DFT results

GFN1-xTB (tight binding) predicts that MoW₂NbSe₈ (Pmm2) has an electronic DOS in a window of about ±0.4 eV centered on the Fermi energy of 0.301 states/eV per atom.
DFT-PBEsol gives Ni₇PtGe₇Si (Cm) (ε_biax = -1.6% in the (001) plane) an electronic DOS in a window of about ±0.4 eV centered on the Fermi energy of 0.293 states/eV per atom, an E_strain of 4.462 meV atom⁻¹ and an average in-plane stress (tensile positive) of -3.448 GPa.
DFT-PBE predicts that FeIr (R-3m) (-1.5% biaxial strain in the (0001) plane) (remark: doubtful: the average over energy may be far from the value at the Fermi level itself, and can even change the other way) has an electronic DOS in a window of about ±0.4 eV centered on the Fermi energy of 0.847 states/eV per atom.
PW91 predicts that simple cubic silicon (remark: doubtful) has an electronic DOS in a window of about ±0.4 eV centered on the Fermi energy of 0.448 states/eV per atom.
DFT-PBE predicts that Fe₄CrB₂Si (I4/mcm) (P = 2.5 GPa) has an electronic DOS in a window of about ±0.4 eV centered on the Fermi energy of 0.922 states/eV per atom, a spin polarization around the Fermi energy of -16.61 % and a largest local spin magnetic moment μ_spin of 1.339 μ_B.
revTPSS predicts that rhombohedral bismuth (remark: doubtful) has an electronic DOS in a window of about ±0.4 eV centered on the Fermi energy of 0.191 states/eV per atom.
DFT-PBEsol gives ZrTiCu2 (Cm) an electronic DOS in a window of about ±0.4 eV centered on the Fermi energy of 1.094 states/eV per atom, a spin polarization around the Fermi energy of 0.30 % and a largest local spin magnetic moment μ_spin of 0.252 μ_B.
BLYP predicts that SnSi₂ (P3m1) has an electronic DOS in a window of about ±0.4 eV centered on the Fermi energy of 0.148 states/eV per atom.
DFT (r2SCAN) predicts that W₃NbSe₈ (Pmm2) (ε_biax = -3% in the (010) plane) (remark: doubtful) has an electronic DOS in a window of about ±0.4 eV centered on the Fermi energy of 0.279 states/eV per atom.
LAK predicts that Al₂Nb₃Mo₃C₄ (P3̄m1) (uniaxially strained by -0.5% along [112̄0]) has an electronic DOS in a window of about ±0.4 eV centered on the Fermi energy of 0.484 states/eV per atom, an E_strain of 0.347 meV atom⁻¹ and a longitudinal stress in uniaxial tension (+) or compression (−) of -1.642 GPa.
DFT-PBEsol predicts that MoW₂N₃ (R3) (+1.6% biaxial strain in (0001), no Poisson relaxation) has an electronic DOS in a window of about ±0.4 eV centered on the Fermi energy of 0.691 states/eV per atom, an E_strain of 9.390 meV atom⁻¹ and an average in-plane stress (tensile positive) of 8.718 GPa.
WC predicts that PdNi6Cu2Sn3 (P-3m1) (at 4.5 GPa) has an electronic DOS in a window of about ±0.4 eV centered on the Fermi energy of 0.544 states/eV per atom.
DFT (LDA) predicts that ReW₃Se₈ (P6̄m2) (uniaxially strained by +0.8% along [112̄0]) has an electronic DOS in a window of about ±0.4 eV centered on the Fermi energy of 0.255 states/eV per atom and a largest local spin magnetic moment μ_spin of 0.000 μ_B.
BLYP predicts that W2SO9 (Cmmm) has an electronic DOS in a window of about ±0.4 eV centered on the Fermi energy of 0.266 states/eV per atom.
AM05 predicts that cubic perovskite strontium cobaltite (ferromagnetic order) has an electronic DOS in a window of about ±0.4 eV centered on the Fermi energy of 0.723 states/eV per atom, a spin polarization around the Fermi energy of -71.51 % and a largest local spin magnetic moment μ_spin of 1.810 μ_B. When SrCoO3 (cubic perovskite, Pm-3m) is measured, the ordered moment is 2.1 μB (polycrystal, for Co, electrochemical synthesis).
DFT-PBEsol gives PbPt3S4Se4 (P2/m) an electronic DOS in a window of about ±0.4 eV centered on the Fermi energy of 0.259 states/eV per atom.
revTPSS predicts that Sr3Co2O5Cl2 (I4/mmm) has an electronic DOS in a window of about ±0.4 eV centered on the Fermi energy of 0.503 states/eV per atom, a spin polarization around the Fermi energy of -56.43 % and a largest local spin magnetic moment μ_spin of 1.558 μ_B.
DFT-PBEsol predicts that Ir₃Ce (R3̄m) (remark: doubtful: the average over energy may be far from the value at the Fermi level itself, and can even change the other way) has an electronic DOS in a window of about ±0.4 eV centered on the Fermi energy of 1.498 states/eV per atom.
DFT-PBE predicts that Ta₃Ti₂HfN₆ (Pmm2) has an electronic DOS in a window of about ±0.4 eV centered on the Fermi energy of 0.419 states/eV per atom.
DFT-PBEsol predicts that Al₁₀TiW (P312) (remark: doubtful) has an electronic DOS in a window of about ±0.4 eV centered on the Fermi energy of 0.473 states/eV per atom.
DFT-PBE gives NiPt₂Fe (Cmmm) (+2% biaxial strain in (001), no Poisson relaxation) an electronic DOS in a window of about ±0.4 eV centered on the Fermi energy of 1.164 states/eV per atom and a largest local spin magnetic moment μ_spin of 3.129 μ_B.
DFT-PBEsol gives Mo2Si5C7 (R3m) (+1% biaxial strain in the (0001) plane) an electronic DOS in a window of about ±0.4 eV centered on the Fermi energy of 0.265 states/eV per atom, an E_strain of 3.028 meV atom⁻¹ and an average in-plane stress (tensile positive) of 4.479 GPa.
DFT (r2SCAN) predicts that NbSi₃C₂Ge₂ (P3m1) has an electronic DOS in a window of about ±0.4 eV centered on the Fermi energy of 0.364 states/eV per atom.
DFT-PBE predicts that FeSb (P63/mmc) (no spin) has an electronic DOS in a window of about ±0.4 eV centered on the Fermi energy of 1.355 states/eV per atom and an energy difference E − E(FM start) of 141.8 meV per Fe atom.
DFT-PBEsol predicts that beta-pyrochlore Os₂CsO₆ (P = 9 GPa) has an electronic DOS in a window of about ±0.4 eV centered on the Fermi energy of 0.556 states/eV per atom.
DFT-PBEsol predicts that HfWTi2O8 (P-4m2) (+3% biaxial strain in the (110) plane) (remark: doubtful) has an electronic DOS in a window of about ±0.4 eV centered on the Fermi energy of 0.449 states/eV per atom and a spin polarization around the Fermi energy of 49.56 %.
optB88-vdW predicts that vanadium diboride (P6₃/mmc) (P = 8 GPa) has an electronic DOS in a window of about ±0.4 eV centered on the Fermi energy of 0.226 states/eV per atom.
revTPSS gives Ta₂Zr₃Si₃ (P6₃/mcm) an electronic DOS in a window of about ±0.4 eV centered on the Fermi energy of 0.545 states/eV per atom.
DFT (LDA) gives Cu₅Ta (P6₃22) (remark: doubtful: the average over energy may be far from the value at the Fermi level itself, and can even change the other way) an electronic DOS in a window of about ±0.4 eV centered on the Fermi energy of 0.555 states/eV per atom.
LAK gives chromium diantimonide (Pnn2) an electronic DOS in a window of about ±0.4 eV centered on the Fermi energy of 0.215 states/eV per atom and a largest local spin magnetic moment μ_spin of 3.008 μ_B. In experiments on CrSb2 (Pnnm), the ordered moment is 1.94 μB (for Cr, by neutron diffraction).
DFT-PBEsol gives WGeSi (Cm) (uniaxially strained by -1.5% along [010]) an electronic DOS in a window of about ±0.4 eV centered on the Fermi energy of 0.204 states/eV per atom, an E_strain of 3.512 meV atom⁻¹ and a longitudinal stress in uniaxial tension (+) or compression (−) of -5.192 GPa.
DFT-PBE predicts that vesignieite (BaH₂Cu₃V₂O₁₀) (C2/m) has an electronic DOS in a window of about ±0.4 eV centered on the Fermi energy of 0.380 states/eV per atom.